First-principles data

Crystal  Symmetry  System  Theory  Remark  Result  measured
SrCaCu2O4  I4/mmm  -  r²SCAN  -  unit-cell parameter a 5.492 Å; cell parameter along the c axis 6.642 Å; crystallographic density D_x 5.286 g/cm³; mean NN distance 2.095 Å  -
Ag2HgSiSSe3  #8  -  HSE06+BSE  -  median energy of optical transitions 4.189 eV  -
Ne  #194  at 8 GPa  HSE06+BSE  -  electron–hole binding energy of the lowest direct excitonic state 3.283 eV; lowest bright exciton energy 12.70 eV; refractive index at λ = 589 nm from the Bethe–Salpeter equation 1.219  Ne (solid, Fm-3m) at ambient pressure: exciton binding energy = 4.12 eV (n=1 bulk exciton, J=1/2, gap minus n=1 energy)
SrGeF6  Fm-3m  -  rev-vdW-DF2  -  mean atomic volume 19.1 Å^3/atom  -
C5FeS5  #15  at 2 GPa  r2SCAN+rVV10  -  lowest zone-centre optic mode frequency (negative when imaginary) 30.70 1/cm  -
Zn2SSe  #156  -  Stillinger-Weber (force field)  -  G_VRH 34.32 GPa; Young's modulus (Voigt–Reuss–Hill average) 90.56 GPa; elastic tensor component C11 122.3 GPa; elastic tensor component C12 61.28 GPa; elastic tensor component C13 59.56 GPa; elastic tensor component C33 150.2 GPa  -
Ti2ScN  R3m  on the lattice of Ti2InN  r²SCAN  -  mean NN distance 2.312 Å; mean Sc-site bond distance (CN = 12) 3.033 Å  -
intermetallic SrCa2Pt9  #166  -  OFR2  -  calculated E_g 0.00 eV  -
calcium magnesium gold nitride (Ca2MgAuN)  #123  -  HSE06  -  mean atomic volume 20.1 Å^3/atom  -
yttrium iridium boride (Y2Ir6B)  #225  -  r2SCAN+SOC  -  mean atomic volume 15.3 Å^3/atom  -
Ge7C  #215  -  PBEsol  -  D(E) averaged from about 0.2 eV below to about 0.2 eV above E_F 0.090 states/eV per atom  -
intermetallic Co5Fe  #65  on the lattice of Cu5Fe  r²SCAN  -  D(E) averaged from about 0.2 eV below to about 0.2 eV above E_F 0.613 states/eV per atom; spin polarisation of the electronic states near the Fermi level -56.51 %; maximum atom-resolved spin moment 3.041 μB  -
TiSi3NbC5  P3m1  -  optB88-vdW  -  D(E) averaged from about 0.2 eV below to about 0.2 eV above E_F 0.314 states/eV per atom  -
rhombohedral WS2  -  +1.5% shear strain between [1-100] and [11-20]  MN15  -  calculated E_g 3.10 eV  unstrained WS2 (3R, R3m): optical gap = 2.07 eV
scandium silicide (Sc8Si)  #139  -  HSE06  -  ΔE_f -0.09 eV/atom  -
C4H8N10O8  #2  -  HSEsol  doubtful  reciprocal of the direction-averaged inverse hole effective mass 6.440 m0  -
yttrium scandium silicide (YSc2Si4)  #71  -  PET-OMat-S (machine-learned potential)  -  bulk modulus B 98 GPa  -
intermetallic ZnPt4Ni2Pd2  #44  on the lattice of MgPt4Ni2Pd2  PBEsol  -  D(E) averaged from about 0.2 eV below to about 0.2 eV above E_F 1.249 states/eV per atom; spin polarisation of the electronic states near the Fermi level -19.44 %; maximum atom-resolved spin moment 0.443 μB  -
calcium palladium indium germanide (CaPdInGe)  #160  -  PET-MAD-S 1.6 (machine-learned potential)  -  bulk modulus B 58 GPa  -
intermetallic TaCu  #63  -  r²SCAN  -  ΔE_f 0.12 eV/atom  -
calcium aluminum oxide (Ca2Al2O5)  #71  on the lattice of Sr2Al2O5  r²SCAN  doubtful  reciprocal of the direction-averaged inverse hole effective mass 1.761 m0  -
C8H10ClN3O  P-1  at 1.5 GPa  r2SCAN+D3(BJ)  -  mean atomic volume 9.1 Å^3/atom  C8H10ClN3O (P-1) at ambient pressure: volume = 10.06 Å³/atom (150 K, diffraction)
intermetallic NbAu2  #71  -  PET-OMat-S (machine-learned potential)  -  mean atomic volume 17.6 Å^3/atom  NbAu2 (P6/mmm): volume = 16.69 Å³/atom (diffraction)
lead bismuth sulfide (PbBi2S4)  #166  -2% biaxial strain in the (0001) plane  vdW-DF-C09  -  calculated E_g 0.58 eV  -
intermetallic Nb3Ni2  #194  on the lattice of Nb3Pt2  HISS  -  calculated E_g 0.00 eV  -
intermetallic HfMo2Mn  #216  -  PET-OMat-S (machine-learned potential)  without LO-TO splitting  highest Γ-point phonon frequency 217 1/cm  -
sodium lead tantalum oxide (NaPb4Ta3O12)  #229  -  r2SCAN+rVV10  -  reciprocal of the direction-averaged inverse hole effective mass 0.547 m0  -
C14H4Se12  P21  -  HSE06+D3  -  calculated smallest valence-to-conduction band gap at the same k-point 1.991 eV; reciprocal of the direction-averaged inverse hole effective mass 1.014 m0  -
magnesium lithium lead sulfide (MgLi2PbS4)  #121  -  r2SCAN-L  -  CBM effective mass 0.37 m0  -
SO2  #41  -  rev-vdW-DF2  -  bulk modulus B 10 GPa  -
lutetium aluminum silicide (Lu2AlSi2)  #71  -  r²SCAN  -  mean atomic volume 18.9 Å^3/atom  volume = 19.07 Å³/atom (diffraction)
AlBN2  #156  -  r²SCAN  -  reciprocal of the direction-averaged inverse hole effective mass 0.788 m0; G_VRH 146.7 GPa; Young's modulus (Voigt–Reuss–Hill average) 370.7 GPa; elastic tensor component C11 444.6 GPa; elastic tensor component C12 176.6 GPa  -